Calculated properties

crystal & space group & case & method & remark & result & expt. \\
\hline
trigonal BaMg2Bi2 & P-3m1 & Bi-site As, substituted fraction x = 1/12 & r²SCAN & - & lattice parameter along the a axis 4.844 Å; c lattice constant 8.253 Å; average distance from the impurity site to the 4 nearest atoms 2.757 Å; relative change in volume per atom -1.835 % & - \\
rhombohedral C (carbon) & R-3m & 2D slab, 3-layer slab & rev-vdW-DF2 & doubtful & workfunction 4.45 eV & C (graphene): work function = 4.92 eV (monolayer, single layer, CVD-grown, wet-transferred, KPFM) \\
GeSi6 & Cm & neutral Si-on-Ge antisite (site 2 of 2), 42-atom cell & PBE0@PBE & - & computed maximum gap around the Fermi energy 1.717 eV; computed HOMO-LUMO gap 1.717 eV & - \\
tetragonal Ba2HfZrO6 & P4/mmm & neutral vacant Hf site, relative to the pure elements, supercell of 40 atoms & LDA & doubtful: it includes the strain energy of another functional's geometry & ΔEf 17.53 eV & - \\
orthorhombic TaNbO5 & Pmc2_1 & - & GGA-PBEsol & - & D_calc 4.848 g cm⁻³; average nearest-neighbor distance ⟨dNN⟩ 1.855 Å; lattice parameter along the a axis 3.559 Å; length of lattice vector b 5.681 Å; c lattice constant 11.99 Å; average distance between Ta and its 5 nearest neighbours 1.926 Å & - \\
rhombohedral Sb2ScFeO6 & R3m & - & SevenNet-0 (machine-learned potential) & not the ground state & K0 69 GPa & - \\
orthorhombic HfZrC2 & Pmmn & neutral vacant Zr site, relative to the pure elements, supercell of 32 atoms & GGA-PBEsol & - & ΔEf 9.39 eV & - \\
monoclinic TiGe2O6 & C2 & - & GGA-PBE & - & average electron effective mass 1.54 m0 & - \\
trigonal Ga6N5P & P3m1 & N-site O (site 3 of 5), 20% O doping & r²SCAN & - & lattice parameter along the a axis 3.330 Å; c lattice constant 16.35 Å; average distance from the impurity site to the 4 nearest atoms 2.042 Å; relative change in volume per atom 3.094 % & - \\
PtCoO2 & R-3m & (11-20) surface, 8.4 Å film & PBE+U & doubtful: it includes the strain energy of another functional's geometry & surface formation energy 1.67 J/m2 & - \\
orthorhombic W2Mo(010) surface & Fmmm & d_slab = 4.5 Å & GGA-PBEsol & - & average nearest-neighbor distance ⟨dNN⟩ 2.567 Å; distance between the top and bottom atomic planes of the slab 2.035 Å; shortest interatomic distance 2.554 Å & - \\
trigonal Si2GeSn(11-20) surface & P3m1 & H-capped slab of thickness 8.2 Å & HSEsol & - & computed minimum direct band gap 2.481 eV & - \\
rhombohedral Ti7WC4 & R3m & C-site Cl (next to 6 Ti), substituted fraction x = 1/8 & PET-MAD-S 1.6 (machine-learned potential) & - & substitution energy E_sub 1.66 eV & - \\
tetragonal CsFe2As2(101) surface & I4/mmm & d_slab = 7.2 Å & GGA-PBEsol & - & surface formation energy 0.89 J/m2 & - \\
cubic FeNi & Pm-3m & - & WC & - & DOS near EF (about ±0.4 eV) 1.493 states/eV per atom; spin polarisation near the Fermi level -77.03 %; largest local magnetic moment (spin contribution) 2.670 μB & FeNi (alloy, Fm-3m): ordered moment = 2.6 μB (for Fe, neutron diffuse scattering) \\
cubic Ta6SnPb & Pm-3 & neutral vacant Sn site, relative to the pure elements, supercell of 32 atoms & GGA-PBEsol & - & ΔEf 4.74 eV & - \\